First-principles data

## GaB2N2P [Cm]
GW (G0W0 from PBE) results
calculated band gap: 2.29 eV

## delafossite AlAgO2 [R-3m], -2.4% uniaxial strain along [0001]
PET-OMat-S (machine-learned potential) results
remark: without LO-TO splitting
highest optical phonon frequency at Γ: 702 cm-1
observed: unstrained AlAgO2 (3-layer polytype, R-3m): highest zone-centre phonon 711 cm⁻¹ (powder, Raman)

## ordered CaTi0.5Zr0.5O3 [P4/mmm]
DFT (r2SCAN) results
remark: doubtful
hole effective mass (harmonic mean over directions): 1.327 m_e

## ordered Ge0.5Sn0.5C [P3m1]
rev-vdW-DF2 results
formation enthalpy: 0.94 eV per atom

## InS [I4/mcm], +0.75% uniaxial strain along [001]
DFT (PBE) results
average Poisson strain: -0.173 %

## TaScSr2O6 [Pmm2]
MACE-MPA-0 (machine-learned potential) results
lowest zone-center optical phonon frequency (negative if imaginary): -56.15 cm-1

## RuScLa2O6 [Fm-3m]
DFT (PBEsol) results
density of states within about 0.2 eV of the Fermi energy: 0.360 states/eV per atom
spin polarisation in the vicinity of the Fermi level: -59.29 %
maximum local spin moment: 0.701 Bohr magnetons

## HfSiO4 [R-3m], -0.75% biaxial strain in the (0001) plane
HSE06@PBE results
calculated E_g^dir: 6.335 eV